DFT results

formula; space group; case; functional; remark; average volume per atom [Å³/atom]; expt.
AgTaO3; C2/m; at 1.5 GPa; CHGNet 0.3.0 (machine-learned potential); -; 14; AgTaO3 (R3c) at ambient pressure: volume = 12.10 Å³/atom (diffraction)
V-Ta compound V8Ta; I4/mmm; +0.75% biaxial strain in the (001) plane; r²SCAN; -; 14; -
cobalt silver antimonide (Co2AgSb4); R-3m; -; LDA; -; 19; -
CTe2; Pnma; -; rVV10; -; 34; -
zinc indium tin antimonide (ZnIn2SnSb4); Pmm2; -; SOGGA; -; 33; -
Mg-Hf-Pt-Zn compound MgHf2Pt4Zn; R-3m; +2.4% uniaxial strain along [0001]; PBEsol; -; 17; -
Pb3HgSSe3; Pm; -; PET-OMAD-S (machine-learned potential); -; 32; -
Ba-Al compound BaAl4; I4/mmm; -0.75% biaxial strain in the (001) plane; r²SCAN; -; 23; -
GaSe (gallium monoselenide); Fm-3m; -; LDA; -; 20; GaSe (P63/mmc): volume = 24.24 Å³/atom (diffraction)
titanium indium tin carbide (Ti4InSnC2); P-6m2; -; r²SCAN; -; 15; -
TaTiNb4Ge4; P4/m; +0.75% biaxial strain in the (110) plane; r²SCAN; -; 17; -
Ta-Cr compound TaCr2; P6_3/mmc; -; MACE-MPA-0 (machine-learned potential); -; 14; volume = 14.11 Å³/atom (diffraction)
MgHfTe2; P63/mmc; -; mBEEF; -; 24; -
RhSnTe; P21/c; +3% biaxial strain in the (010) plane; r²SCAN; -; 24; -
Ta-Nb-Pd compound TaNbPd4; Cmmm; +2% biaxial strain in the (001) plane; HSE06; -; 16; -
InGa2AlP2N2; P2; -2% uniaxial strain along [010]; PET-MAD-S 1.6 (machine-learned potential); -; 16; -
Ni-Ag-Cu-Sn compound Ni7AgCuSn3; Imm2; -; HSE06; -; 13; -
calcium bismuth niobium oxide (Ca2BiNbO6); C2/m; -; r²SCAN; -; 14; -
Y4P3Bi; Pm-3m; at 2 GPa; MS2; -; 24; -
Sc2Bi2TeSe; P4mm; +2% biaxial strain in the (100) plane; HSE03; -; 27; -
CdZn2STe2; C222; -; MACE-MPA-0 (machine-learned potential); -; 25; -
scandium tin selenide (Sc4SnSe3); Cmmm; -1.5% biaxial strain in the (010) plane; HSE06; -; 21; -
MgCd3Se2Te2; P3m1; -; HSE06; -; 32; -
zinc indium gallium oxide (Zn4InGaO7); P6_3/mmc; -; PBEsol; -; 12; -
titanium yttrium nitride (Ti6Y2N); P-3m1; -; HSE06; -; 19; -
Cl (elemental chlorine); C2/m; -; HSE06+D3(BJ); -; 30; Cl (Cmce): volume = 27.89 Å³/atom (55 K, diffraction)
La-Au-Bi compound La3Au3Bi4; I-43d; at 1 GPa; r²SCAN; -; 28; -
Cs2ReF6 (cesium hexafluororhenate(IV)); P-3m1; -; SevenNet-0+D3(BJ) (machine-learned potential); -; 19; -
Ti-Nb-Mo compound TiNb2Mo3; Cmmm; +0.75% biaxial strain in the (010) plane; r²SCAN; -; 16; -
lithium vanadium telluride (LiVTe2); P6_3/mmc; -; r²SCAN; -; 22; -
BaBiAlS4; C2/m; -; PBEsol; -; 28; -
strontium chromium iron phosphide (SrCrFeP2); I-4m2; -; LDA; doubtful: it relaxed to a cell whose proportions differ from the given one's by over 8%; 16; -